{"formula": "LuH2O2Cl", "sg": "Pnma", "case": "nitrogen substituting for oxygen (site 2 of 2), dopant: N, 6.25%", "xc": "r2SCAN meta-GGA", "remark": "doubtful: the result may have an error that comes from the set-up or the analysis", "largest spin moment on one atom [μB]": 0.255}
{"formula": "PdCuP2O7", "sg": "C2", "xc": "HSE06 hybrid DFT", "remark": "not the ground state", "largest spin moment on one atom [μB]": 0.807}
{"formula": "Gd2Bi2S3O3", "sg": "Cm", "xc": "PBEsol+SOC", "largest spin moment on one atom [μB]": 6.728, "largest orbital moment on one atom, in size [μB]": 0.020}
{"formula": "CsVSSe2", "sg": "P-1", "case": "(010)-oriented surface, film 13.1 angstroms in thickness", "xc": "r2SCAN+rVV10", "largest spin moment on one atom [μB]": 1.439}
{"formula": "monoclinic wolframite-type CuWO4", "xc": "r2SCAN+rVV10", "remark": "not the ground state", "largest spin moment on one atom [μB]": 0.708, "measured": "CuWO4 (triclinic cuproscheelite, P-1): ordered moment = 0.67 μB (for Cu)"}
{"formula": "Ba2CuGe2O7", "sg": "P-421m", "xc": "HISS", "largest spin moment on one atom [μB]": 0.814}
{"formula": "AgMnInTe3", "sg": "P1", "xc": "DFT-LDA", "largest spin moment on one atom [μB]": 4.585}
{"formula": "AlVO3", "sg": "C2/m", "xc": "DFT (PBEsol)", "largest spin moment on one atom [μB]": 1.822}
{"formula": "MoGeO4", "sg": "I41md", "case": "(110) surface, 4.5 Å film", "xc": "DFT (PBEsol)", "largest spin moment on one atom [μB]": 0.000}
{"formula": "NaLiTiCrSe4", "sg": "P2/m", "xc": "HSE06 hybrid DFT", "largest spin moment on one atom [μB]": 3.183}
{"formula": "NdOBr", "sg": "P4/nmm", "xc": "HSE06 hybrid DFT", "largest spin moment on one atom [μB]": 2.831}
{"formula": "Fe2P2O7", "case": "(010)-cut slab, film thickness ~12 Å", "xc": "r2SCAN meta-GGA", "largest spin moment on one atom [μB]": 3.487}